First-principles data

- Mo2O2Br7Cl (space group #1): r2SCAN+D3(BJ) formation energy -1.13 eV/atom
- alpha-Sn (space group Fd-3m), +2.4% biaxial strain in the (001) plane: GFN1-xTB (tight binding) volume 34.9 Å³/atom; vs lab value: unstrained Sn (Fd-3m): volume = 34.19 Å³/atom (diffraction)
- MoRh2Al (space group P4/mmm): HSE lowest zone-centre optic mode frequency (negative when imaginary) 145.5 cm-1
- A15 Nb3In, under biaxial strain of +1% in the (110) plane: HSE computed electronic band gap 0.00 eV; vs lab value: unstrained Nb3In (Pm-3n): band gap = 0 eV (a metal, no gap)
- CdHg2ZnTe4 (space group #115), under biaxial strain of +1% in the (110) plane: GGA-PBEsol volume 32.9 Å³/atom
- Al3P2As (space group #115): r²SCAN computed electronic band gap 1.76 eV
- GeS2 (space group I-42d), -1.5% biaxial strain in the (001) plane: PET-OMat-S (machine-learned potential) volume 25.2 Å³/atom; vs lab value: unstrained GeS2 (I-42d): volume = 22.88 Å³/atom (diffraction)
- In2Ga2AlSb5 (space group #44): r2SCAN+D3(BJ)-ATM formation energy -0.21 eV/atom
- YSbV2O8 (space group #119): r2SCAN+D3(BJ)-ATM volume 13.3 Å³/atom
- VMoO5 (space group #85): r2SCAN+D3(BJ) (remark: doubtful: two programs disagree under rVV10) lattice constant c 4.210 Å; vs lab value: a = 6.608, c = 4.265 Å
- ZrTaSnS6 (space group #156), under 1 GPa pressure: rVV10 (remark: without LO-TO splitting) top zone-centre optical mode 355 cm-1
- HfZr2Se3S3 (space group P1): HSE06+D3 computed electronic band gap 1.41 eV
- Zn4CdS3Te2 (space group #1): DD-r2SCANH+SOC computed electronic band gap 2.58 eV
- InGa4As4P (space group Imm2): PET-MAD-S 1.6 (machine-learned potential) G_VRH 38.55 GPa, E_VRH 96.19 GPa, Poisson's ratio (Voigt–Reuss–Hill average) 0.247, Vickers hardness HV from an empirical formula 5.822 GPa, speed of sound (longitudinal, polycrystalline) 4.722 km/s, polycrystalline shear wave velocity 2.735 km/s
- Nb5MoC3N3 (space group P3m1): PET-OMAD-S (machine-learned potential) volume 10.5 Å³/atom
- La2Al2O2Se3S (space group Pmc21): HSE computed electronic band gap 2.50 eV
- Sc2SbAsO6 (space group R3m), -0.8% biaxial strain in the (10-10) plane: HSE computed direct band gap 5.237 eV, ΔE vs. the undeformed cell 0.789 meV/atom, mean biaxial stress (tension positive) -1.075 GPa
- NiSnF6 (space group #148), under 5 GPa pressure: r²SCAN volume 11.6 Å³/atom; vs lab value: NiSnF6 (R-3) at ambient pressure: volume = 13.18 Å³/atom (diffraction)
- Zr5GeTa2C2 (space group #139): HSE average DOS within approximately ±0.4 eV of the Fermi level 0.540 states/eV per atom, highest Γ-point phonon frequency of the simulation cell 585.3 cm-1
- β-SeO2 (space group Pmc21), +0.8% biaxial strain in the (001) plane: optB88-vdW computed direct band gap 3.495 eV
- La3FeRu2Co6 (space group #12): HSE volume 19.6 Å³/atom
- VNi3Se4 (space group #215): optB88-vdW formation energy -0.36 eV/atom
- AuGeAs2 (space group #12): LDA average DOS within approximately ±0.2 eV of the Fermi level 0.338 states/eV per atom, average vF 8.837 10⁵ m/s
- hexagonal ZnTiO3: GW (G0W0 from HSE06) computed electronic band gap 5.37 eV; vs lab value: band gap = 3.06 eV
- RhCu4 (space group #87): MACE-MPA-0 (machine-learned potential) formation energy 0.02 eV/atom
- Mn2CoPt9 (space group #164): GGA-PBEsol (remark: not the ground state) polycrystalline shear wave velocity 2.375 km/s, ΘD (elastic) 325.5 K
- SrZrSi2O7 (space group #5), under biaxial strain of +1% in the (001) plane: r²SCAN lowest zone-centre optic mode frequency (negative when imaginary) 52.21 cm-1, average electronic part of the relative permittivity 3.187, mean long-wavelength refractive index 1.785
- InSbS3 (space group #36), using the InSbSe3 cell parameters: HISS computed electronic band gap 1.35 eV
- Hf3Mn2In (space group #65): optPBE-vdW (remark: without LO-TO splitting) top zone-centre optical mode 225 cm-1
- ZrRuTe (space group #216): r²SCAN a 6.294 Å, density 8.521 g/cm3, nearest-neighbor distance averaged over all atoms 2.725 Å
- Au3As (space group #221): RPA@r2SCAN formation energy 0.50 eV/atom
- SrMgAuAg (space group #160): LDA average DOS within approximately ±0.2 eV of the Fermi level 0.458 states/eV per atom, average vF 7.053 10⁵ m/s